DFT results

| formula | space group | case | experimental value | method | result |
|---|---|---|---|---|---|
| D022 NbPd3 | I4/mmm, tetragonal | - | a = 3.895, c = 7.913 Å (diffraction) | r2SCAN meta-GGA | a-axis lattice constant 3.905 Å; c 8.028 Å; density ρ 11.18 g/cm³; mean nearest-neighbour (NN) spacing 2.761 Å; distance from palladium to the closest atom in its first coordination shell 2.761 Å; longest Pd–X distance (X = first-shell neighbor) 2.800 Å |
| O3-NaCoO2 | R-3m | - | a = 2.888, c = 15.599 Å (rhombohedral layered, 300 K, hexagonal setting, powder XRD) | GGA-PBEsol | a-axis lattice constant 2.890 Å; c 15.38 Å; density ρ 5.100 g/cm³; mean nearest-neighbour (NN) spacing 2.023 Å; distance from cobalt to the closest atom in its first coordination shell 1.925 Å; longest Co–X distance (X = first-shell neighbor) 1.925 Å |
| SbNO | I2_12_12_1, orthorhombic | under uniaxial strain of -3% in the [001] direction | - | HSE06 hybrid DFT | a-axis lattice constant 5.423 Å; b 5.880 Å; c 7.664 Å; density ρ 4.125 g/cm³; mean nearest-neighbour (NN) spacing 1.919 Å; distance from nitrogen to the closest atom in its first coordination shell 1.917 Å |
| ordered Ba0.5Ca1.5SnSb2 | C2, monoclinic | under 1 GPa pressure | - | r2SCAN meta-GGA | a-axis lattice constant 8.628 Å; b 9.323 Å; c 8.613 Å; density ρ 5.317 g/cm³; mean nearest-neighbour (NN) spacing 3.160 Å; distance from calcium to the closest atom in its first coordination shell 3.271 Å |
| Fe2Pt3Pd2 | C2/m, monoclinic | all spins aligned parallel | - | GGA-PBEsol | a-axis lattice constant 8.964 Å; b 2.719 Å; c 8.112 Å; density ρ 15.36 g/cm³; mean nearest-neighbour (NN) spacing 2.665 Å |
| Zn3STe2 | P3m1 | - | - | HSE06 hybrid DFT | a-axis lattice constant 4.176 Å; c 20.55 Å; density ρ 5.171 g/cm³; mean nearest-neighbour (NN) spacing 2.501 Å; distance from sulfur to the closest atom in its first coordination shell 2.346 Å; longest S–X distance (X = first-shell neighbor) 2.492 Å |
| Lu3ScGe4 | Cm, monoclinic | -1% biaxial strain parallel to (010) | - | r2SCAN meta-GGA | a-axis lattice constant 8.156 Å; b 7.734 Å; c 5.517 Å; density ρ 8.836 g/cm³; mean nearest-neighbour (NN) spacing 2.727 Å; distance from germanium to the closest atom in its first coordination shell 2.638 Å |
| Bi2TeO6 | Cmce, orthorhombic | under 3 GPa pressure | - | r2SCAN meta-GGA | a-axis lattice constant 5.351 Å; b 16.40 Å; c 5.369 Å; density ρ 9.042 g/cm³; mean nearest-neighbour (NN) spacing 2.054 Å; distance from tellurium to the closest atom in its first coordination shell 1.864 Å |
| Pb3SnHg2Te6 | Cmmm | - | - | r2SCAN meta-GGA | a-axis lattice constant 6.377 Å; b 19.02 Å; c 6.388 Å; density ρ 8.177 g/cm³; mean nearest-neighbour (NN) spacing 3.136 Å |
| CaIrO3-type Al2O3 | - | under 4.5 GPa pressure | Al2O3 (phase not stated) at ambient pressure: density = 3980 kg/m³ (ceramic, 99.5% Al2O3) | HSE06 hybrid DFT | a-axis lattice constant 2.636 Å; b 8.787 Å; c 6.881 Å; density ρ 4.249 g/cm³; mean nearest-neighbour (NN) spacing 1.855 Å; distance from aluminum to the closest atom in its first coordination shell 1.854 Å |
| K2TlPO4 | Imm2 | - | - | HSE06 hybrid DFT | a-axis lattice constant 5.716 Å; b 8.182 Å; c 6.063 Å; density ρ 4.422 g/cm³; mean nearest-neighbour (NN) spacing 1.929 Å; distance from oxygen to the closest atom in its first coordination shell 1.535 Å |
| ordered In0.5Ga0.5N | Pmc2_1, orthorhombic | - | - | r2SCAN meta-GGA | a-axis lattice constant 3.349 Å; b 5.861 Å; c 5.462 Å; density ρ 6.585 g/cm³; mean nearest-neighbour (NN) spacing 2.003 Å |